First-principles data

| Formula | Symmetry | Case | experimental value | Method | Remark | Result |
|---|---|---|---|---|---|---|
| Zr3HfO8 | P-42m | -1% biaxial strain in the (001) plane | - | DFT-PBEsol | doubtful: the result may have an error that comes from the set-up or the analysis | d_max from Zr to its first coordination shell 2.332 Å |
| delafossite AlCuO2 | R-3m | -1.6% biaxial strain in the (0001) plane | unstrained AlCuO2 (R-3m): a = 2.858, c = 16.929 Å (powder X-ray diffraction); unstrained AlCuO2 (rhombohedral, R-3m): density 5.104 g/cm³ (X-ray) | DFT-PBEsol | - | unit-cell parameter a 2.805 Å; c lattice constant 17.01 Å; crystallographic density Dx 5.264 g/cm^3; mean nearest-neighbor separation 1.866 Å; shortest Al–neighbor distance in the first coordination shell 1.892 Å; d_max from Al to its first coordination shell 1.892 Å |
| Ga3InN2As2 | Pm | - | - | WC | - | density of states within about 0.2 eV of the Fermi energy 0.122 states/eV per atom |
| SnGeSi | P3m1 | -3% uniaxial strain along [11-20], other dimensions held | - | DFT (r2SCAN) | - | mean nearest-neighbor separation 2.490 Å; shortest Ge–neighbor distance in the first coordination shell 2.397 Å; d_max from Ge to its first coordination shell 2.620 Å |